Formula	Symmetry	System	Theory	Remark	Result	experiment
monoclinic GeSi2O6	C2	indium dopant on a germanium site, 1 in 4	PBE	-	total magnetization of the cell 1 μ_B; highest spin moment of any atom 0.125 μ_B	-
orthorhombic strontium zirconium trioxide	Pnma	(100) slab, 8.7 Å film	HSE06@PBE	-	electron affinity (EA) 1.74 eV	-
hexagonal boron nitride	P-6m2	neutral boron interstitial, 36-atom cell	r2SCAN+rVV10	-	total magnetization of the cell 1 μ_B; highest spin moment of any atom 0.278 μ_B	-
monoclinic Zr4CN3	P2/m	selenium dopant on a nitrogen site (site 1 of 3), 1 in 12	PBEsol	-	DOS within ~0.4 eV of E_F 0.267 states/eV per atom	-
L12 Ni3Fe	Pm-3m	(111) slab, 10.2 Å film	LDA	-	DOS within ~0.2 eV of E_F 0.903 states/eV per atom; electron spin polarization in an energy window around E_F -62.54 %; highest spin moment of any atom 2.913 μ_B	-
trigonal In3P2As	P-3m1	neutral phosphorus monovacancy, 24-atom cell, from the pure elements	PET-MAD-S 1.6 (machine-learned potential)	-	E_f 0.21 eV	-
orthorhombic VGeSi	F222	(110) slab, 8.2 Å film	r²SCAN	-	vacuum work function 4.39 eV	-
NaCl-type stannous selenide	-	(110) slab, 6.3 Å film	LAK	doubtful: it includes the strain energy of another functional's geometry	surface energy 0.36 J m⁻²	-
cubic MnGa4	Im-3m	neutral interstitial carbon atom, 30-atom cell	PBEsol	-	max. displacement of host atoms 0.132 Å	-
monoclinic Ni3Te2	P21/m	-	r²SCAN	-	cell volume per atom 17.3 Å3/atom	volume = 17.41 Å³/atom (diffraction)
layered LiTiO2	R-3m	(11-20) surface, 4.3 Å film	r²SCAN	-	DOS within ~0.2 eV of E_F 0.151 states/eV per atom	-
orthorhombic Sc3Cu2AuSi3	Amm2	-	PET-OMAD-S (machine-learned potential)	-	cell volume per atom 15.7 Å3/atom	-
tetragonal CoNiAl2	P4/mmm	-	PBE	-	total magnetic moment per atom 0.13 μB per atom	-
HfZrS4	C2/m	sheet, 1 layer	r2SCAN+D3(BJ)	-	VBM depth below vacuum 6.74 eV	-
Sn2Ge3Se3Te2	Cm	-	PBEsol	-	a-axis lattice constant 7.147 Å; lattice parameter b 4.126 Å; c 17.38 Å	-
rhombohedral NaLiTa2O6	R3	magnesium dopant on a sodium site, 1 in 4	PBE	doubtful	total magnetization of the cell 0.174 μ_B; highest spin moment of any atom 0.040 μ_B	-
diamond-cubic germanium	-	neutral germanium interstitial, 32-atom cell, from the pure elements	MACE-MPA-0 (machine-learned potential)	-	E_f 2.74 eV	-
cubic La3ScCo4Te4	P-43m	-	PBE	-	crystal density 7.479 g cm⁻³; average nearest-neighbour interatomic distance 2.746 Å; a-axis lattice constant 6.449 Å; average distance between Sc and its 4 nearest neighbours 2.649 Å; average distance between La and its 4 nearest neighbours 2.843 Å	-
CuAl2-type Zr2Rh	-	-	LDA	-	DOS within ~0.2 eV of E_F 1.372 states/eV per atom	-
alpha-cristobalite SiO2	P41212	(100) surface, 4.9 Å film	MS2	doubtful: it includes the strain energy of another functional's geometry	surface energy 0.80 J m⁻²	SiO2 (amorphous): mean surface energy = 0.26 J/m² (siloxane (Si-O-Si) surface)
Y2ScAlO6	-	(11-20) film, about 8 Å thick, with Se for the outermost O	optB88-vdW	-	VBM depth below vacuum 6.90 eV	-
TiCoNiSi3	R3m	V substituting for Ti, under -1% of biaxial strain in the (0001) plane (on the ordered crystal's own axes), 1 in 4	LAK	doubtful: it includes the strain energy of another functional's geometry	ΔE_sub 0.12 eV	-
rhombohedral ordered InP0.4As0.6	R3m	(11-20) slab, 4.2 Å film	PBEsol	-	electron affinity (EA) 3.63 eV	-
HfVSe2Te2	Pm	sheet, 1 layer	PBE+D3(BJ)	-	cleavage energy E_cl 0.53 J m⁻²	-